Calculated properties

PBE+D3(BJ) run on trigonal HfSeTe (P3m1), under uniaxial strain of +2% in the [11-20] direction finished: mean transverse normal strain = -0.357 %
PW91 run on Ga2SeS, sheet (remark: doubtful) finished: ionization potential (IP) = 6.23 eV
PBEsol run on cubic potassium hydride (Fm-3m) finished: D_calc = 1.514 g/cm3, mean distance to the closest neighbouring atom = 2.802 Å, unit-cell parameter a = 5.604 Å, ⟨d_NN⟩ (K site, 6-fold coordination) = 2.802 Å [measured: density = 1.43 g/cm³ (rock salt, X-ray density), a = 5.708 Å (fcc)]
PBE run on fluorite-type cobalt disilicide, (001) biaxial strain, ε = +1.5% finished: atomic volume = 13.0 Å³ per atom [measured: unstrained CoSi2 (Fm-3m): volume = 12.87 Å³/atom (diffraction)]
WC run on antiperovskite Co3SnC (Pm-3m), +1.2% biaxial strain in the (001) plane finished: total magnetic moment per atom = 0.32 μB per atom
BLYP run on Sb2S3, sheet finished: conduction band minimum below the vacuum level = 4.92 eV
r²SCAN run on Ir3Co7 (P3m1), at 2.5 GPa finished: volumetric change = -0.969 %
r²SCAN run on RbC8 (P6/mmm), +2% uniaxial strain along [0001] finished: calculated E_gap = 0.00 eV [measured: unstrained RbC8 (Fddd): band gap = 0 eV (a metal, no gap)]
PBEsol run on CdSnHg2Se4 (Pmmm), -3% biaxial strain in the (001) plane finished: unit-cell parameter a = 3.942 Å, lattice parameter b = 5.550 Å, lattice constant c = 8.347 Å, D_calc = 8.621 g/cm3, mean distance to the closest neighbouring atom = 2.775 Å, shortest Se–neighbor distance in the first coordination shell = 2.775 Å
PBEsol run on rhombohedral Si5CGe4 (R3m), (0001) biaxial strain, ε = +1% finished: (0001) out-of-plane strain = -0.391 %
MACE-MPA-0 (machine-learned potential) run on rhombohedral LuGa2AlO6 (R3) (remark: without LO-TO splitting) finished: maximum zone-center phonon frequency (no LO-TO splitting) = 663 cm^-1
MACE-MPA-0 (machine-learned potential) run on tetragonal Ni4Co4CN (P4/mmm) finished: lowest optical-branch frequency at the BZ center (negative for an imaginary mode) = 63.54 cm^-1
PBE run on LaNiIn3 (Pm-3m) finished: highest spin magnetic moment among all atomic sites = 0.000 Bohr magnetons
PET-OMat-S (machine-learned potential) run on RuO2 (P42/mnm) finished: elastic stiffness coefficient c44 = 115.8 GPa
PBE run on tetragonal ordered Ga0.2Al0.8 (I4/mmm) finished: atomic volume = 16.8 Å³ per atom
PW91 run on cubic Ba2LuNbO6 (Fm-3m) finished: calculated E_gap = 3.02 eV
PET-OMat-S (machine-learned potential) run on NiZnSn2 (P-3m1), at 5 GPa (remark: without LO-TO splitting) finished: maximum zone-center phonon frequency (no LO-TO splitting) = 254 cm^-1
PBEsol run on orthorhombic Ga2InP2As (Imm2) finished: K_0 = 73 GPa
PBE run on beta-tin nitride finished: lowest optical-branch frequency at the BZ center (negative for an imaginary mode) = 56.15 cm^-1
LDA run on AlF3 (Pm-3m), -1% biaxial strain in the (001) plane (remark: doubtful) finished: directional harmonic mean hole mass ⟨1/m_h*⟩⁻¹ = 2.453 m_0
HSE06 run on rhombohedral Ca2TiSnO6 (R3m) finished: calculated E_gap = 4.60 eV
PBEsol run on trigonal Cu2InGaO4 (P-3m1) (remark: without LO-TO splitting) finished: maximum zone-center phonon frequency (no LO-TO splitting) = 724 cm^-1
r²SCAN run on monoclinic ZrPtS4 (P2/m) finished: directional harmonic mean hole mass ⟨1/m_h*⟩⁻¹ = 0.538 m_0
HSE06 run on Ge2PBr, 2D slab finished: conduction band minimum below the vacuum level = 4.12 eV